First-principles data

Within PET-OMat-S (machine-learned potential), B2 RuTi in No. 221 is found to have an E_f of -0.7 eV per atom. Measurements on it find a formation enthalpy of -154 kJ/mol (calorimetry).
A sheet of ZrTiTe2Se2 was studied in LDA (remark: doubtful: it includes the strain energy of another functional's geometry), where its E_f equals -0.9 eV per atom.
In2TeSe in R3m was studied in MACE-MPA-0+D3(BJ) (machine-learned potential), where its E_f equals -0.4 eV per atom.
Within MACE-MPA-0+D3(BJ) (machine-learned potential), Hg2TeO4 in P2/c is found to have an E_f of -0.7 eV per atom.
Within PBE, As5Ga6Sb in No. 146 (remark: doubtful: it includes the strain energy of another functional's geometry) is found to have an E_f of -0.3 eV per atom.
Within PBEsol, CrMo2 in No. 139 is found to have an E_f of 0.1 eV per atom.
An isolated sheet of Td-tantalum iridium telluride (1L) was studied in r2SCAN+D3(BJ), where its E_f equals -0.3 eV per atom.
BCoFe in No. 69 was studied in PW91 (remark: doubtful: it includes the strain energy of another functional's geometry), where its E_f equals -0.2 eV per atom.
Within PET-OMat-S (machine-learned potential), an isolated sheet of Br4CoNi in No. 10 (1L) (remark: doubtful: it includes the strain energy of another functional's geometry) is found to have an E_f of -0.5 eV per atom.
Al4F3N3 in No. 5 was studied in PBE, where its E_f equals -1.9 eV per atom.
Ge3Ni4Pt4Si5 in No. 6 was studied in MACE-MPA-0 (machine-learned potential), where its E_f equals -0.5 eV per atom.
Al2LiNaO4 in No. 12 was studied in SevenNet-l3i5 (machine-learned potential), where its E_f equals -2.6 eV per atom.